With LDA, we obtain for AgCuNi$_{4}$Sn$_{2}$ in R$\bar{3}$m a D(E) averaged from about 0.2 eV below to about 0.2 eV above E$_{F}$ of 0.519 states/eV per atom. With WC, we obtain for MgNi2Zn in Fm-3m a D(E) averaged from about 0.2 eV below to about 0.2 eV above E$_{F}$ of 0.585 states/eV per atom and a mean carrier speed at the Fermi energy of 4.545 10⁵ m/s. Calculations on CoNi$_{2}$Pd in P4/mmm with PBE yield a D(E) averaged from about 0.2 eV below to about 0.2 eV above E$_{F}$ of 1.135 states/eV per atom, a mean carrier speed at the Fermi energy of 2.993 10⁵ m/s, an electron spin polarization in an energy window around E$_{F}$ of -66.85 % and a max. atomic spin moment m$_{s}$ of 1.806 μ_B. With r²SCAN, we obtain for O$_{6}$RuSr$_{2}$Ti in I4/m ((100) in-plane biaxial strain of +1%) a D(E) averaged from about 0.2 eV below to about 0.2 eV above E$_{F}$ of 0.604 states/eV per atom. Calculations on CdRh$_{2}$Sn in Fm$\bar{3}$m with PBE yield a D(E) averaged from about 0.2 eV below to about 0.2 eV above E$_{F}$ of 0.613 states/eV per atom and a mean carrier speed at the Fermi energy of 3.663 10⁵ m/s. With AM05, we obtain for Ag$_{3}$Sb in P$\bar{6}$m2 ((0001) in-plane biaxial strain of +2%) (remark: doubtful) a D(E) averaged from about 0.2 eV below to about 0.2 eV above E$_{F}$ of 0.367 states/eV per atom and a mean carrier speed at the Fermi energy of 9.268 10⁵ m/s. Calculations on MnCu2Al Heusler alloy in Fm-3m with r²SCAN yield a D(E) averaged from about 0.2 eV below to about 0.2 eV above E$_{F}$ of 0.310 states/eV per atom, a mean carrier speed at the Fermi energy of 8.451 10⁵ m/s, an electron spin polarization in an energy window around E$_{F}$ of -9.08 % and a max. atomic spin moment m$_{s}$ of 3.733 μ_B. In the lab, MnCu2Al (Fm-3m) shows an ordered moment of 3.7 μB (for Mn, 77 K, neutron diffraction). With PBE, we obtain for Ge$_{2}$HfNbSi$_{2}$ in C2 (-0.5% [010] uniaxial strain) a D(E) averaged from about 0.2 eV below to about 0.2 eV above E$_{F}$ of 0.283 states/eV per atom, a ΔE vs. the undeformed cell of 0.351 meV atom⁻¹ and a uniaxial normal stress (compression negative) of -1.265 GPa.